3C-SiC (space group F-43m), -1.5% uniaxial strain along [001] / vdW-DF-cx / lowest zone-centre optic mode frequency (negative when imaginary): 803.7 1/cm
Ni9Al2Ge (space group P4/mmm), +0.75% biaxial strain in the (100) plane / DFT (r2SCAN) / highest spin magnetic moment among all atomic sites: 0.383 μ_B
WMo2 (space group P-3m1), -1.2% strain applied along the [0001] axis / DFT (PBEsol) / lowest zone-centre optic mode frequency (negative when imaginary): 175.3 1/cm
VPt3Se8 (space group P2/m) / r²SCAN+rVV10 / electronic DOS in a window of about ±0.4 eV centered on the Fermi energy: 0.279 states/eV per atom / spin polarization near EF: 39.66 % / highest spin magnetic moment among all atomic sites: 1.725 μ_B
211 MAX phase Nb2AlC / DFT (r2SCAN) / electronic DOS in a window of about ±0.2 eV centered on the Fermi energy: 0.370 states/eV per atom
ordered AlP0.5Sb0.5 (space group R3m), (0001) in-plane biaxial strain of +1.6%, no out-of-plane cell relaxation / DFT (PBE) / energy relative to the unstrained structure: 5.796 meV per atom / half-trace of the in-plane stress tensor (compression negative): 2.205 GPa
ordered Si0.5Ge0.5 (space group Pmma) / GW (G0W0 from PBE) / calculated energy band gap: 0.80 eV [observed: Si0.5Ge0.5 (alloy, amorphous): optical gap 1.43 eV (film, hydrogenated a-Si,Ge:H, about 50 at.% Ge, magnetron sputtered, Tauc plot)]
WMoSeTe2S (space group P3m1), biaxially strained by +1.5% in the (0001) plane / rev-vdW-DF2 / lattice strain perpendicular to the (0001) planes: -0.674 %
L10 NiPt / DFT (PBEsol) (remark: doubtful: it includes the strain energy of another functional's geometry) / energy relative to the P2 phase: -32.74 meV per atom
PtPdTi2Ge4 (space group Pm) / DFT (PBE) / enthalpy of formation: -0.44 eV per atom
SnTeO4 (space group Cmmm), P = 10 GPa / GW (G0W0 from PBE) / calculated energy band gap: 1.28 eV
ordered Sn0.25Si0.75O2 (space group R3m), with the lattice vectors of GeSi3O8 / DFT (PBEsol) / average nearest-neighbor distance: 1.590 Å / average Sn-site bond length (4 nearest neighbors): 1.831 Å
WZ aluminum arsenide / LAK / volume per atom: 23.5 Å3/atom [observed: AlAs (F-43m): volume 22.67 Å³/atom (diffraction)]
BaSrZrGeO6 (space group F-43m), with the lattice vectors of BaSrZrSnO6 / DFT (r2SCAN) / electron effective mass m*: 0.42 m₀
NbMoS4 (space group P-6m2), biaxially strained by +3% in the (0001) plane / DFT (LDA) / lowest zone-centre optic mode frequency (negative when imaginary): 26.10 1/cm
ordered Sn0.25Si0.75 (space group P3m1), P = 3 GPa / DFT (PBEsol) / lowest zone-centre optic mode frequency (negative when imaginary): 54.92 1/cm
MoCo2 (space group Fd-3m), -0.75% uniaxial strain along [001] / DFT (LDA) / calculated energy band gap: 0.00 eV
MoReS4, sheet, -1.5% biaxial strain in its plane / DFT (LDA) / electron work function: 4.69 eV
InScBiI (space group P-6m2) / rev-vdW-DF2 / density: 6.326 g/cm³ / average nearest-neighbor distance: 2.962 Å / length of lattice vector a: 3.664 Å / c lattice constant: 22.39 Å / average Bi-site bond length (4 nearest neighbors): 3.230 Å
Pb3SnF10 (space group Pmmm) / PET-MAD-S 1.6 (machine-learned potential) / lowest zone-centre optic mode frequency (negative when imaginary): -113.1 1/cm
Ta2VMn (space group P2/m) / DFT (PBE) / length of lattice vector a: 2.830 Å / lattice constant b: 4.204 Å / c lattice constant: 5.217 Å / density: 12.71 g/cm³ / average nearest-neighbor distance: 2.626 Å / interaxial angle β in the conventional cell: 100.2 °
rock-salt cesium hydride (space group Fm-3m) / HSE06@PBE / calculated direct gap Eg,dir: 3.162 eV [observed: band gap 4.4 eV (at zero pressure)]
ordered Na0.25Li0.75H (space group Pmmm), biaxially strained by -0.75% in the (100) plane / HSE06@PBE / calculated energy band gap: 4.40 eV
CdHgMg2Se4 (space group Pmm2) / RPBE / lowest zone-centre optic mode frequency (negative when imaginary): 28.39 1/cm